Computed values

amorphous InGaZnO_x (In/Ga/Zn molar ratio 5/1/6), Zn atom (bonded to 5 O; 2.77 Å from the defect) at interstitial H (charge +1; as a hydroxyl; nearest metals Zn at 2.4 Å, Zn at 2.4 Å, In at 2.5 Å, Zn at 2.8 Å and In at 2.9 Å) by LAK on r2SCAN geometries (remark: such values missed their lab check; a learned potential made the glass) → ⁶⁷Zn quadrupole coupling C_Q (eQV_zz/h) 22.7 MHz
CuAu-type InGaAs₂, As-on-In antisite defect, net spin 0 μB at charge +2 and 1 μB at charge +1 by r2SCAN + one-dimensional multiphonon theory with HSE06 coupling (remark: such values missed their lab check badly, and real capture can be far faster) → electron capture cross section by direct multiphonon emission at 300 K for the defect in charge state +2 3.3e-13 cm²
4H-SiC (P63mc) with B on 6.25% of the C sites (3.0×10²¹ cm⁻³), periodic array of neutral dopants, site beside 4 Si (quasi-cubic), at the undoped r2SCAN lattice, site symmetry 3m, no spin-orbit coupling by HSE06 on r2SCAN geometries (remark: not checked against measurements; another form is close in energy, and other methods may prefer it; its carriers are neither clearly free nor bound) → net magnetisation per impurity atom 0.78 Bohr magnetons, site-projected magnetic moment of B 0.19 Bohr magnetons, spin moment on the atoms adjacent to B 0.13 Bohr magnetons
gaseous AsClBr⁻, singlet, anion of: bromochloroarsenic by ωB97X-D3(BJ) (remark: a ground state's spin is unsure) → Hirshfeld charge on As -0.32 e, Hirshfeld charge on Cl -0.34 e, Hirshfeld charge on Br -0.35 e
amorphous In-Ga-O with In:Ga = 1:1, O atom (bonded to 3 In and 1 Ga at 1.91 to 2.35 Å), defect-free, quenched sample 2 by r2SCAN with semicore states (remark: such values missed their lab check; a learned potential made the glass) → ¹⁷O QCC (C_Q) -3.44 MHz
gaseous GaEt3(CO) by PBE0-D3(BJ) → molecular dipole 0.98 D, energy of the highest occupied molecular orbital -6.69 eV, calculated frontier orbital energy gap 5.14 eV, ZPE 526.1 kJ/mol, standard absolute molar entropy, 298 K 511 J/(mol K), strongest infrared absorption peak, harmonic wavenumber 3025 cm-1
bixbyite In2O3 (space group Ia-3), interstitial Fe, charge +2, 4 unpaired electrons, no free-carrier scattering, 1e20 defects/cm³ by HSE06 (partly with r2SCAN force constants) + T-matrix and Boltzmann transport (remark: the same calculation in r2SCAN missed its lab check on dopants that give free carriers; the defect's scattering is probably a little low; leaves out scattering by the defect's spin or reorientation; may not be converged in the phonon mesh; rough, as an atom is too loosely held to be harmonic; rough, as it relaxed to another structure than r2SCAN's; that move may be an artifact of one k-point) → phonon thermal conductivity at 300 K with mean free paths limited to 20 nm by boundary scattering 2.98 W m-1 K-1, phonon thermal conductivity at 300 K with mean free paths limited to 100 nm by boundary scattering 4.02 W m-1 K-1, phonon thermal conductivity at 300 K with mean free paths limited to 1000 nm by boundary scattering 5.54 W m-1 K-1
CH₃Cl adsorbate on the Al/Ni-terminated NiAl(110) facet by r2SCAN+rVV10//rev-vdW-DF2 (remark: the same calculation in rev-vdW-DF2 missed its lab check on binding energies) → harmonic-oscillator adsorption free energy at 10 Pa, 200 °C 0.67 eV, harmonic-oscillator adsorption free energy at 10 Pa, 300 °C 0.87 eV, harmonic-oscillator adsorption free energy at 10 Pa, 400 °C 1.07 eV
a 3-atom Ru cluster on Ti(0001), lowest form found, unreacted with the surface by r2SCAN+rVV10 (remark: this method missed its lab check; the slab's magnetism may be an artefact) → −E_form per atom of the adsorbed cluster, relative to isolated adatoms (positive = stable) 0.14 eV, single-atom removal energy, referenced to an isolated adatom on the surface 0.21 eV, E_f/atom, referenced to the bulk metal 0.07 eV, average binding energy per atom of the supported cluster, free-atom reference (positive = bound) 6.60 eV
4H-silicon carbide (space group No. 186), Mn atom occupying a Si lattice site, 4H polytype, charge -2, spin 5/2, on the hexagonal site of Si, about C3v symmetry, nucleus: Mn with 4 C at 2.06 to 2.07 Å, part of the defect and with the most spin by r2SCAN on HSE06 geometries (remark: not checked against measurements) → ⁵⁵Mn quadrupole coupling constant C_Q 2.96 MHz
interstitial N at the (211) twin boundary in θ-CuAl2, 1.36 solute atoms per nm² by r²SCAN (remark: not checked against measurements; may include another fault beside the boundary) → most-stable-site segregation energy, bulk CuAl₂ same-site reference, negative when bound -0.22 eV
amorphous InGaZnO_x (In/Ga/Zn molar ratio 3/1/2), H atom (neighbours In at 1.74 Å (which has 5 O); nearest O at 2.88 and 2.96 Å) at interstitial H (charge -1; as H on metal; nearest metals In at 1.7 Å, In at 3.1 Å, In at 3.3 Å, Ga at 3.6 Å and Zn at 3.7 Å) by HSE06 on r2SCAN geometries (remark: such values missed their lab check, which had only other elements; a learned potential made the glass; usually not the lowest form at this charge) → electric quadrupole coupling constant C_Q of the ²H nucleus 0.057 MHz, η_Q 0.05
Al(110) surface carrying 6.7 adsorbed bromine atoms per nm², with no termination before adsorption, 0.90 nm² cell by rev-vdW-DF2//r2SCAN+rVV10 (remark: r2SCAN+rVV10 missed its lab check on level shifts) → vacuum level relative to the Fermi level 5.09 eV, change in work function from the unmodified surface 0.83 eV
bimolecular oxidative-addition reaction between CuCl(g) and CH₄(g) producing CuH(CH₃)Cl(g) by CCSD(T)//ωB97X-D3(BJ) (remark: the same calculation in ωB97M-V missed its lab check on activation energies; a large T1 diagnostic; its basis overbinds saddles with such heavy atoms, so the barrier is probably too low) → enthalpic barrier at 298 K from infinitely separated reactants along the triplet reaction path 345.8 kJ/mol
amorphous InGaZnO_x (In/Ga/Zn molar ratio 3/1/1), Zn atom (bonded to 3 O; to 4 O without the defect; 2.63 Å from the defect) at an O vacancy holding one H (charge +1; as H on metal; the missing O was bonded to 2 In and 2 Zn; nearest metals Zn at 2.0 Å, In at 2.1 Å, In at 2.4 Å, Zn at 2.6 Å and Zn at 3.1 Å) by LAK on r2SCAN geometries (remark: such values missed their lab check; a learned potential made the glass) → ⁶⁷Zn quadrupole coupling C_Q (eQV_zz/h) 53.4 MHz
gas-phase dissociative electron attachment e⁻ + SiF3(OtBu) → SiF2(OtBu) + F⁻ by PBE0-D3(BJ)//ωB97X-D3(BJ) (remark: not checked against measurements) → thermochemical threshold E_th(0 K) 3.55 eV
beta-molybdenum monoboride, axes c < a < b by GGA-PBEsol → lattice parameter a 3.132 Å, b 8.458 Å, unit-cell edge length c 3.070 Å [measured: a = 3.142, b = 8.496, c = 3.072 Å (on the paper's own axes)]
clean NiSi(010) (Pnma setting, b the shortest axis), Si atom (in C2H6ClSi; bonded to 2 C and Cl, and to Si of the surface) of reacted SiMe2Cl2 (split into C2H6ClSi (on Ni and Si) and Cl (on Si)), coverage 0.89 per nm² by RPBE ΔSCF on r2SCAN+rVV10 geometries (remark: not checked against measurements; the thin slab distorts; the surface is metastable, as it has a lower form; other products may be lower) → core-level Si 2p3/2 binding-energy shift (relative to Si bonded to 2 C and 2 Cl in gaseous SiMe2Cl2, after adding the adsorbate-free surface's work function) -2.75 eV
NH₂/H-terminated AlN(101̄0) (one NH₂ on each surface Al, one H on each surface N), band of the antisymmetric N-H stretch of weakly hydrogen-bonded NH2 bonded to Al and Hf (one mode per cell) at the reacting site after the step N-H* + Hf(NMe2)4 → N-Hf(NMe2)3* + HNMe2, 0.9 nm² cell by rev-vdW-DF2 (remark: not checked against measurements; the product may have lower forms) → infrared band strength per cell for out-of-plane polarisation 1.5 km/mol
the gas-phase dissociative ionization e⁻ + WCp(CO)2(NO) → WCp(CO)(NO)⁺ + CO + 2 e⁻ by ωB97M-V//ωB97X-D3(BJ) (remark: not checked against measurements; far from the other functionals) → thermochemical threshold E_th(0 K) 9.48 eV
a-InGaZnO₄, reaction In-O + H2O → In-OH + H-O of one molecule with one In-O bond, at one 2.1 Å bond picked for a low product, with the attacked In bonded to 5 O, and the leaving O to 2 In and 2 Zn at angles of 101°, 119° and 128° to the bond by r2SCAN+rVV10 (remark: a learned potential made the glass; the molecule falls apart with no barrier; the attacked bond doesn't fully break) → calculated zone-center band gap of the reacted supercell 1.46 eV
Ag lattice-matched in-plane to an Ta(100) substrate by r2SCAN+rVV10 (remark: this method missed its lab check on wetting) → incremental formation energy per atom of layer 1 vs. unstrained bulk metal (negative values indicate wetting) -0.42 eV, energy change per atom on transferring metal from its unstrained bulk to monolayer 2 -0.18 eV, energy change per atom on transferring metal from its unstrained bulk to monolayer 3 0.06 eV, change in surface energy on adding the first monolayer, relative to the bulk metal -0.62 J/m^2, first-layer binding energy per atom with respect to isolated gas-phase atoms (positive if bound) 3.59 eV, burial energy per atom of the first monolayer, below the substrate's top layer 2.29 eV
gas-phase dissociative ionization e⁻ + Si(CH2Ph)Cl3 → Si(CH2Ph)Cl2 + Cl⁺ + 2 e⁻ by B2GP-PLYP-D3(BJ)//ωB97X-D3(BJ) (remark: not checked against measurements) → thermochemical threshold E_th(0 K) 17.60 eV
surface reaction RhH(CO)₂* + H* ⟶ Rh(CO)₂* + H₂* on the Al/Rh-terminated RhAl(110) slab by RPBE//rev-vdW-DF2 (remark: this method puts whole depositions too far uphill) → energy of reaction with all species adsorbed separately 0.13 eV
gas-phase ion-pair formation e⁻ + Fe(C2Me2)(CO)3 → Fe(CO)3⁻ + MeC≡CMe⁺ + e⁻, C2Me2: 2-butyne by ωB97M-V//ωB97X-D3(BJ) (remark: not checked against measurements; the double hybrid and the other functionals disagree; a ground state's spin is unsure) → thermochemical threshold E_th(0 K) 9.50 eV
a-HfO₂ slab with 6.7 surface OH per nm², reaction O-H* + HfCpCl3 → O-HfCl3* + CpH (HfCpCl3 = trichloro(cyclopentadienyl)hafnium) at a full inhibitor layer of bis(dimethylamino)dimethylsilane (bound by SiMe2(NMe2)2 + H* → SiC4H12N* + C2H7N; 1.7 per nm²), less one molecule per cell,, 1.19 nm² cell, gas at 10 Pa by transition-state theory on HSE06-D3(BJ)//r2SCAN+rVV10 (remark: not checked against measurements; a higher saddle may lie on the way; an unconfirmed saddle; includes a rearrangement of the surface; one patch of a glass that a learned potential made; other bonds change too; with estimated vibrations) → log10 of the rate constant of the reverse reaction in s⁻¹ at 250 °C 4.1
silicon, Ru interstitial, charge +1, spin 1/2, about D2d symmetry, nucleus: Si with 4 Si at 2.35 to 2.38 Å and 1 Ru at 2.77 Å, 2.77 Å from the atom with the most spin, mean of 2 alike by r2SCAN on HSE06 geometries (remark: rough, as it's sensitive to the k-mesh; the isotropic part lacks core polarization) → isotropic HFCC of ²⁹Si -0.94 MHz, b(²⁹Si) (A∥ = a + 2b) -1.97 MHz
bimolecular gas-phase exchange AlH(CH₃)₂ + SiH₂Cl₂ → AlH(CH₃)Cl + SiH₂ClCH₃ by transition-state theory with Eckart tunneling on PBE0-D3(BJ)//ωB97X-D3(BJ) (remark: not checked against measurements) → log10 k_HPL at 100 °C (k in cm³/molecule/s) -23.5, log10 k_HPL at 200 °C (k in cm³/molecule/s) -21.8, log10 k_HPL at 300 °C (k in cm³/molecule/s) -20.6, log10 k_HPL at 400 °C (k in cm³/molecule/s) -19.7
the gas-phase dissociative electron attachment e⁻ + GeCl3(dmae) → GeCl2(dmae)⁻ (rearranged) + Cl, dmae: 2-dimethylaminoethoxo by ωB97M-V//ωB97X-D3(BJ) (remark: not checked against measurements) → thermochemical threshold E_th(0 K) 0.47 eV
W (space group Im-3m), Ir on W's site at the coherent twin boundary on (112) by r²SCAN (remark: not checked against measurements) → segregation energy at the site closest to the fault plane (negative = bound) -0.691 eV, segregation energy at the lowest-energy site near the fault (negative = bound) -0.804 eV
amorphous InGaZnO_x (In/Ga/Zn molar ratio 2/1/3), O atom (bonded to 2 In and 2 Zn; 2.95 Å from the defect) at an O vacancy holding two H (charge +2; as one H on metal and a hydroxyl; the missing O was bonded to 1 In and 3 Zn; nearest metals Zn at 1.7 Å, Zn at 2.2 Å, Zn at 2.2 Å, In at 2.5 Å and Zn at 3.0 Å) by r²SCAN (remark: not checked against measurements; a learned potential made the glass; without the cell's charged background, about 0.2 eV higher per unit of positive charge; with the core hole its sign may differ) → initial-state O 1s core-level shift (CLS) from the mean O binding energy in the defect-free film 0.11 eV, change in the atom's initial-state O 1s binding energy on introducing the defect 0.26 eV
hydrogen-passivated Si₀.₅Ge₀.₅(100)-2×1 surface with a single H bonded to every dimer atom, etch step (*Ge)2(*GeH)SiH + H2O(g) → (*Ge)(*GeH)SiH(OH) + *GeH (H2O breaking the Si-Ge back bond), at the Si that starts bonded to H at 1.49, Ge at 2.38, Ge at 2.39 and Ge at 2.45 Å, whose 2.39 Å bond breaks, 1.22 nm² cell by r2SCAN+rVV10 (remark: its k-points omit Γ, so the gap may be too wide; one random arrangement of the alloy) → pre-reaction highest occupied energy level of the slab with respect to vacuum -5.06 eV, LUMO level of the slab before the etch step (E_vac = 0) -3.38 eV